At the DFT (PBE) level, Pd2GeBi in Cm, no. 8 shows a near-Fermi-level density of states (DOS, window half-width ≈ 0.2 eV) of 0.355 states/eV per atom.
When unstrained LaLuO3 (perovskite, Pnma) is measured, the optical gap is 5.6 eV. According to GW (G0W0 from PBE), LaLuO3 in P3m1, no. 156 (+6.75% shear deformation between [0001] and [1-100]) (remark: doubtful) has a calculated band gap of 5.26 eV.
When unstrained TiMn2 (P63/mmc) is measured, the volume is 13.27 Å³/atom (diffraction). According to DFT (PBEsol), C14 TiMn2 (+3% uniaxial deformation along [1-100]) has a cell volume per atom of 12.3 Å³/atom.
According to GFN1-xTB (tight binding), TiPtS2Se2 in P-3m1, no. 164 (remark: doubtful: it relaxed to a cell whose proportions differ from the given one's by over 8%) has a cell volume per atom of 17.8 Å³/atom.
According to HSE06@PBE, SiS2 in I-42d (on the lattice of GeS2) has a calculated band gap of 4.36 eV.
At the DFT (PBEsol) level, TaSiCSn in Pmm2, no. 25 (ε_biax = -1.6% in the (001) plane) (remark: doubtful) shows a strain energy of 6.213 meV per atom.
According to DFT-LDA, Ge7Si in C2/m (-0.5% biaxial strain in the (001) plane) has a cell volume per atom of 21.3 Å³/atom.
According to SCAN, YInN2 in R-3m, no. 166 has a direction-averaged hole mass mh (harmonic mean) of 0.633 m0.